Calculated properties

r2SCAN run on WMn2AlB4 in Pmmm finished: mean atomic volume = 9 A^3/atom
SG4 run on ZnIn2PbAs4 in I-42m finished: mean atomic volume = 27 A^3/atom
PBEsol run on Zr2Ti2C3 in C2/m finished: mean atomic volume = 13 A^3/atom
PBEsol run on ReAu3Cu in C2/c, -3% (100) biaxial strain (remark: doubtful: the cells may differ in a second way, such as a distortion that only some of them made, so their differences needn't come from the stated change) finished: mean atomic volume = 15 A^3/atom
r2SCAN run on Ru3Ni2Al5 in P2/m finished: mean atomic volume = 13 A^3/atom
r2SCAN run on In3AlP2Sb2 in C2 finished: mean atomic volume = 29 A^3/atom
PET-OMat-S (machine-learned potential) run on YPt2B2C in I4/mmm, [001] axis strained uniaxially by -1% finished: mean atomic volume = 13 A^3/atom
LDA run on SnHgS2 in P3m1, at 2 GPa finished: mean atomic volume = 27 A^3/atom
HSE06 run on Rh2CoPtAl4 in R-3m, +2% (0001) biaxial strain (remark: doubtful) finished: mean atomic volume = 14 A^3/atom
SevenNet-0 (machine-learned potential) run on SbGaCl6 in R-3 finished: mean atomic volume = 27 A^3/atom; vs experiment: SbGaCl6 (P21/c): volume = 29.48 Å³/atom (diffraction)
r2SCAN run on Al3HfRh8 in P3m1 finished: mean atomic volume = 15 A^3/atom
r²SCAN+rVV10 run on InBi4Se7 in P-3m1 finished: mean atomic volume = 28 A^3/atom
PBEsol run on Ta7V in Pmmm, -1.6% biaxial strain in the (100) plane finished: mean atomic volume = 17 A^3/atom
MACE-MPA-0 (machine-learned potential) run on ψ-Au3In2, +0.8% (10-10) biaxial strain finished: mean atomic volume = 22 A^3/atom
rev-vdW-DF2 run on LiNCO in R-3 finished: mean atomic volume = 13 A^3/atom
PBEsol run on LiYbTe2 in P4/mmm finished: mean atomic volume = 26 A^3/atom
EAM (force field) run on L12 TiAl3 in Pm-3m, -0.75% biaxial strain in the (001) plane finished: mean atomic volume = 16 A^3/atom
BEEF-vdW run on Mo3Cr5 in P4/mmm finished: mean atomic volume = 13 A^3/atom
PBEsol run on chalcopyrite AgInTe2 finished: mean atomic volume = 33 A^3/atom; vs experiment: volume = 33.02 Å³/atom (diffraction)
PET-OMat-S (machine-learned potential) run on HgCdSTe in R3m, -1% biaxial strain in the (0001) plane finished: mean atomic volume = 31 A^3/atom
PBEsol run on Hf3Si3N8 in R3, +4.5% (0001) biaxial strain finished: mean atomic volume = 12 A^3/atom
LDA run on AsS2 in P63/mmc finished: mean atomic volume = 18 A^3/atom
r2SCAN run on Nb6MoOs in Pmmm finished: mean atomic volume = 17 A^3/atom
PET-OMat-S (machine-learned potential) run on Fe5B2Si in I4/mcm, at p = 9 GPa finished: mean atomic volume = 9 A^3/atom
PBEsol run on CoRuFe16 in C2/m finished: mean atomic volume = 10 A^3/atom
rev-vdW-DF2 run on SiPH6F in R3m finished: mean atomic volume = 14 A^3/atom
r²SCAN+rVV10 run on PdS6Br2 in P-1, [001] axis strained uniaxially by +1% finished: mean atomic volume = 24 A^3/atom
HSE06+D3 run on C6Cl2N2S4 in P21/c finished: mean atomic volume = 18 A^3/atom; vs experiment: volume = 16.90 Å³/atom (293 K, diffraction)
SevenNet-l3i5 (machine-learned potential) run on TiTaO4 in I-4m2 finished: mean atomic volume = 13 A^3/atom
PBEsol run on NaYAg2Cl6 in R3, at p = 6 GPa (remark: doubtful: it relaxed to a cell whose proportions differ from the given one's by over 8%) finished: mean atomic volume = 21 A^3/atom
PBEsol run on Mg3Al2Se6 in R3 finished: mean atomic volume = 26 A^3/atom
PBEsol run on ordered CdS0.2Te0.8 in C2/m finished: mean atomic volume = 25 A^3/atom